{"formula": "ScCu2Al3", "sg": "P6/mmm", "xc": "r2SCAN", "cell length a [Å]": 5.203, "length of lattice vector c [Å]": 3.987, "theoretical density [g/cm³]": 4.494, "average nearest-neighbor distance ⟨d_NN⟩ [Å]": 2.581, "average distance d_avg from Cu to the 6 nearest atoms [Å]": 2.496}
{"formula": "Hf2VSnS8", "sg": "P2/m", "case": "sheet, 1 layer", "xc": "HSE06+D3(BJ)", "remark": "doubtful: it includes the strain energy of another functional's geometry", "E_form [eV/atom]": -1.20}
{"formula": "Pb4SnS5", "sg": "No. 87", "case": "(100) surface plane, d_slab = 4.6 Å", "xc": "LDA", "calculated lowest direct bandgap [eV]": 0.238}
{"formula": "Ca2InGaN2", "sg": "No. 99", "case": "Yb incorporated on the Ca sublattice (Yb_Ca) (site 1 of 2), 1/8 substitution", "xc": "optB86b-vdW", "remark": "doubtful: it includes the strain energy of another functional's geometry", "substitution energy [eV]": -0.45}
{"formula": "orthorhombic CaH2", "xc": "r2SCAN", "volume [Å3/atom]": 11.8, "experiment": "volume = 11.98 Å³/atom (diffraction)"}
{"formula": "Mg2Y2Cu", "sg": "C2/c", "case": "neutral Mg vacancy, 30-atom cell", "xc": "PBEsol", "N(E) within ~0.4 eV of E_F [states/eV per atom]": 0.898}
{"formula": "Y6ZnTe3S2", "sg": "No. 12", "case": "neutral Te interstitial (Te_i), 36-atom cell, chemical potentials of the pure elements", "xc": "HSE06", "remark": "doubtful: it includes the strain energy of another functional's geometry", "formation energy E_f [eV]": 1.15}
{"formula": "Ba2SrCa", "sg": "Cm", "case": "Zr substituting for Ca, 1 in 9", "xc": "HSE06", "remark": "doubtful: a missing or small moment may come from starting with too little spin, or none", "substitution energy [eV]": 2.75}